Simulation summary

compound; space group; case; theory; remark; volume per atom [Å^3/atom]; expt.
GaScO₃; I4/mcm; -; GGA-PBE; -; 10.7; -
Cd₈Se₅Te₃; P3m1; -; GGA-PBEsol; -; 30.4; -
Ga₂PSb; R3m; -; GGA-PBE; -; 25.3; -
SnHfS₄; R3̄m; -; GGA-PBEsol; -; 21.4; -
Na2IrO3; C2/m; -3% biaxial strain in the (001) plane; SevenNet-0 (machine-learned potential); -; 11.4; -
CuPt-ordered InGaSb2; R3m; -; PET-OMAD-S (machine-learned potential); -; 31.6; -
VO₂ (vanadium dioxide); Pmc2₁; (001) in-plane biaxial strain of +3%; GGA-PBE; not the ground state; 11.2; unstrained VO2 (P21/c): volume 9.84 Å³/atom (diffraction)
NbKS₃; R3m; uniaxially strained by -1.5% along [0001]; PET-MAD-S 1.6+D3(BJ) (machine-learned potential); -; 23.1; -
mullite-type Al₄Bi₂O₉; -; (001) in-plane biaxial strain of +1%; GGA-PBEsol; -; 12.1; unstrained Al4Bi2O9 (Pbam): volume 11.91 Å³/atom (300 K, diffraction)
InSbSeTe₂; R3m; uniaxially strained by +1.5% along [11̄00]; PET-OMat-S+D3(BJ) (machine-learned potential); -; 28.9; -
B2 AlIr; -; -; GGA-PBEsol; -; 13.4; -
Bi₄Se₃Te₃; Pm; (001) in-plane biaxial strain of +0.5%; GFN1-xTB (tight binding); -; 27.4; -